1. Al2Cu, (001)-oriented slab, parent-cubic {111} orientation, with a thickness of about 13 Å: DFT (LDA) density of states within about 0.2 eV of the Fermi level 0.367 states/eV per atom
2. triclinic HfPbGeSiO8 (P-1): DFT-PBE mean electron mass 0.32 electron masses
3. monoclinic Au5CuSn6 (C2/m), neutral Sn vacancy defect (Vac_Sn) (next to 4 Au and 2 Cu), 36-atom supercell, elemental reference states: DFT-PBEsol defect formation energy 1.47 eV
4. ZrTi3O8 (C222), neutral O vacancy (site 3 of 3), 36-atom cell, from the pure elements: SevenNet-0 (machine-learned potential) defect formation energy 4.43 eV
5. In2GaAs2Sb (Imm2), (010) surface, 19.6 Å film: DFT-PBE surface energy 0.47 J/m²
6. rhombohedral Bi2Te2S (R3m), 2D form, thickness 1 layer: DFT (r2SCAN) (remark: doubtful) ionization potential 5.48 eV
7. wurtzite CdS, (10-10) face, 7.1 Å thick film: DFT-PBEsol electron affinity 4.35 eV [experiment: CdS (P63mc): electron affinity 4.8 eV (single crystal, photoemission)]
8. RhCo2NiAl4 (P4/mmm): DFT (LDA) density of states within about 0.4 eV of the Fermi level 0.482 states/eV per atom, spin polarisation near the Fermi level 5.77 %, largest spin moment on one atom 0.228 μB
9. SnGeO4 (P-421m), (100) surface, 4.6 Å film: HSE06@PBE theoretical band gap 4.30 eV
10. LiCaIrH6 (F-43m), Cd substituting for Li, 1 in 4: DFT-PBE theoretical widest gap near the Fermi level 3.196 eV, theoretical gap between filled and empty levels 0.000 eV
11. Cs2SnPbI6 (P4/mmm): HSE06+D3(BJ) theoretical band gap 1.20 eV [experiment: Cs2SnPbI6 (alloy, Pnma): band gap 1.35 eV (film, optical absorption onset)]
12. monoclinic ordered W0.5Mo0.5SSe (Cm): r2SCAN+rVV10 theoretical smallest direct gap 1.524 eV [experiment: W0.5Mo0.5SSe (alloy, P63/mmc): optical gap 1.74 eV (nanostructure, UV-Vis absorbance)]
13. trigonal Cd3SSeTe (P3m1), (11-20) face, 8.8 Å thick film: PBE+D3(BJ) electron affinity 4.21 eV
14. orthorhombic Co3Ag (Pmmn), (100) face, 4.1 Å thick film: DFT-PBEsol theoretical band gap 0.00 eV
15. monoclinic CoGe: PET-OMat-S (machine-learned potential) energy of formation -0.22 eV per atom
16. trigonal ordered InSe0.75S0.25 (P3m1): PBE+D3(BJ) theoretical widest gap near the Fermi level 0.378 eV, theoretical gap between filled and empty levels 0.378 eV